Calculated properties

Formula & Space group & Case & Theory & Remark & V/N [Å^3/atom] & experiment \\
\hline
Pt3Hf2S5Se5 & P3m1 & - & rev-vdW-DF2 & - & 21 & - \\
Sn2PbMgTe4 & P2/m & - & r2SCAN & - & 32 & - \\
Ta2Ir5Co & Amm2 & +0.5% biaxial strain in the (001) plane & PBEsol & - & 14 & - \\
C14H14N4O6 & P-1 & - & HSE06+D3 & - & 9 & volume = 9.12 Å³/atom (100 K, diffraction) \\
kawazulite (Bi2Te2Se) & - & +4.5% uniaxial strain along [11-20] & PET-MAD-S 1.6+D3(BJ) (machine-learned potential) & - & 33 & - \\
Ni4Pt2FeMn & P-4m2 & - & PBEsol & - & 12 & - \\
Ga3B5N6As2 & Pmm2 & - & r²SCAN+D3(BJ) & - & 14 & - \\
Nb4CrOsB4 & P4/m & - & PET-OMat-S (machine-learned potential) & - & 12 & - \\
NiAs-type SnAu & - & -0.75% uniaxial strain along [0001] & PET-OMAD-S (machine-learned potential) & - & 22 & unstrained SnAu (P63/mmc): volume = 22.35 Å³/atom (diffraction) \\
ordered Sn0.5Ge0.5Se & C2/m & - & PBEsol & doubtful: it relaxed to a cell whose proportions differ from the given one's by over 8% & 24 & - \\
Hg4Mg2SSe5 & P3m1 & - & SevenNet-l3i5 (machine-learned potential) & - & 29 & - \\
Nb3CrC3 & R3m & -0.75% biaxial strain in the (0001) plane & PBEsol & - & 11 & - \\
CoAg6 & R-3 & - & MACE-MPA-0 (machine-learned potential) & - & 17 & - \\
V2Cr2Al5 & Immm & - & PET-OMat-S (machine-learned potential) & - & 14 & - \\
Mo4Ag3O12 & Im-3 & - & PBEsol & - & 12 & - \\
AuMgBa & P4/nmm & - & r2SCAN & - & 31 & - \\